DFT results

compound	symmetry	system	theory	remark	result	observed
ordered MnSe0.25Te0.75	P4mm	under biaxial strain of +1% in the (001) plane, other dimensions fixed	rev-vdW-DF2	-	magnetic moment 0.00 μB/atom	-
Pb2ZrTiO6 (lead zirconate titanate 50/50)	Pmm2	-3% axial strain in the [010] direction	SevenNet-0 (machine-learned potential)	-	volume 14.6 Å³/atom	-
Ga2AlSb3	I-4m2	-	PET-MAD-S 1.6+D3(BJ) (machine-learned potential)	-	shear modulus (Hill average) 27.33 GPa; Young's modulus (Hill average) 69.71 GPa; elastic constant C11 93.66 GPa; elastic constant C12 21.18 GPa; elastic constant C13 39.81 GPa; elastic constant C33 76.31 GPa	-
K2PbHfO4	P-3m1	-	GGA-PBE	-	calculated band gap 0.00 eV	-
Ba2YGaTe5	Cmc21	-1.2% uniaxial strain along [001]	CHGNet 0.3.0+D3(BJ) (machine-learned potential)	-	volume 33.9 Å³/atom	unstrained Ba2YGaTe5 (Cmc21): volume 34.73 Å³/atom (153 K, diffraction)
MgZnTi2O6	R3	(0001) in-plane biaxial strain of -0.5%	GGA-PBE	doubtful	hole mass (harmonic mean over directions) 1.947 m_e	-
wurtzite InN	P63mc	-0.5% biaxial strain in the (11-20) plane	SevenNet-l3i5+D3(BJ) (machine-learned potential)	-	volume 15.7 Å³/atom	unstrained InN (P63mc): volume 15.39 Å³/atom (diffraction)
Sc2Se2Te	-	2D slab	DFT-LDA	doubtful	electron affinity 5.27 eV	-
PdAu3	I4/mmm	-	PET-OMat-S (machine-learned potential)	-	volume 17.2 Å³/atom	-
Ba2PdO3	Immm	-	GGA-PBE	-	density 6.660 g/cm³; mean distance to the nearest neighbour 2.269 Å; lattice constant a 3.872 Å; lattice constant b 4.134 Å; lattice constant c 13.37 Å; mean distance from the Ba site to its 7 nearest neighbours 2.784 Å	a = 3.836, b = 4.08, c = 13.335 Å (powder X-ray diffraction, on the paper's own axes)
10H-carborundum	P3m1	under an applied pressure of 10 GPa	r2SCAN meta-GGA	-	change in volume -3.985 %	-
1T-hafnium(IV) sulfide	P-3m1	strained +3.38% in shear between [1-100] and [0001]	PBE+D3(BJ)	doubtful	electron effective mass 0.54 m_e	-
TiSiO4	P2	+2.25% uniaxial strain along [010], other dimensions held	SevenNet-0 (machine-learned potential)	-	energy relative to the unstrained cell 2.914 meV/atom; uniaxial stress, positive in tension 2.540 GPa	-
ordered Mg0.125Zn0.875O	Cm	+2% axial strain in the [100] direction	rigid-ion Morse (force field)	-	energy relative to the unstrained cell 1.431 meV/atom; uniaxial stress, positive in tension 2.049 GPa	-
Rb2KAsF6	Fm-3m	-	HSE06@PBE	-	calculated band gap 5.95 eV	-
PdNiZn2	Pmmm	strained +1.2% in shear between [100] and [001]	r2SCAN meta-GGA	-	density of states within about 0.2 eV of the Fermi level 0.269 states/eV per atom; mean Fermi velocity 8.121 10⁵ m/s; energy relative to the unstrained cell 0.331 meV/atom; shear stress 0.748 GPa	-
NbO2	I41/amd	-3% biaxial strain in the (001) plane	r2SCAN meta-GGA	-	density of states within about 0.2 eV of the Fermi level 0.192 states/eV per atom	-
Al5GaN6	P3m1	-	GGA-PBEsol	-	bulk modulus 199 GPa	-
Fe3CoB4	Pm	-	PW91	-	magnetic moment 0.43 μB/atom	-
HfSnSi2O8	I-4m2	-	GGA-PBEsol	doubtful: it includes the strain energy of another functional's geometry	formation energy -2.77 eV/atom	-
CuInSn2P4	I-4	-1.2% axial strain in the [001] direction	PET-MAD-S 1.6 (machine-learned potential)	-	volume 23.4 Å³/atom	-
Bi2Te2Se	-	2D slab	GGA-PBE	-	lattice constant a 4.349 Å; mean distance to the nearest neighbour 3.045 Å; height between the outermost atoms 7.439 Å; shortest distance from Bi to its first shell of neighbours 2.906 Å; longest distance from Bi to its first shell of neighbours 3.278 Å	-
Mo (molybdenum)	-	-	RPBE	-	bulk modulus 258 GPa	bulk modulus 262.6 GPa (298 K, ultrasonic pulse superposition)
Ca6SnSiN2	Fm-3m	-	GGA-PBEsol	-	Poisson's ratio (Hill average) 0.229; longitudinal speed of sound in a polycrystal 6.002 km/s; transverse speed of sound in a polycrystal 3.557 km/s; elastic Debye temperature 418.4 K	-
Ba2PbSnO6	P4/mmm	-	r2SCAN meta-GGA	-	formation energy -2.21 eV/atom	-
dhcp aluminium	P63/mmc	-	r2SCAN meta-GGA	-	density of states within about 0.2 eV of the Fermi level 0.371 states/eV per atom	-
B1 columbium carbide	-	-	GGA-PBEsol	-	density of states within about 0.2 eV of the Fermi level 0.368 states/eV per atom; mean Fermi velocity 8.035 10⁵ m/s; shear modulus (Hill average) 216.0 GPa; Young's modulus (Hill average) 529.3 GPa; elastic constant C11 707.1 GPa; elastic constant C12 127.6 GPa	shear modulus 188 GPa (B1, 300 K), Young's modulus 580 GPa, C11 620 GPa (rock salt, single crystal), C12 200 GPa (rock salt, single crystal)
ordered W0.5Mo0.5Se2	P-3m1	-1% axial strain in the [11-20] direction	PBE+D3(BJ)	-	volume 19.7 Å³/atom	-
InAlO3	R32	-	GGA-PBE	without LO-TO splitting	highest zone-center phonon 651 cm-1	-
K2SnCl6 (potassium chlorostannate)	Fm-3m	+2.4% axial strain in the [110] direction	PET-MAD-S 1.6 (machine-learned potential)	-	energy relative to the unstrained cell 1.043 meV/atom; uniaxial stress, positive in tension 0.470 GPa	-
zinc blende boron monophosphide	-	(001) in-plane biaxial strain of +1.6%	GGA-PBE	-	lowest optical phonon at the zone centre (negative if imaginary) 777.9 cm⁻¹; mean electronic relative permittivity 9.218	unstrained BP (F-43m): electronic permittivity 7.8 (300 K)
wurtzite gallium monophosphide	P63mc	-	GGA-PBE	-	density 4.008 g/cm³; mean distance to the nearest neighbour 2.381 Å; lattice constant a 3.882 Å; lattice constant c 6.395 Å; mean distance from the Ga site to its 4 nearest neighbours 2.384 Å	GaP (F-43m): density 4.13 g/cm³ (theoretical density); GaP (P63mc): a = 3.842, c = 6.335 Å (nanostructure, synchrotron X-ray diffraction)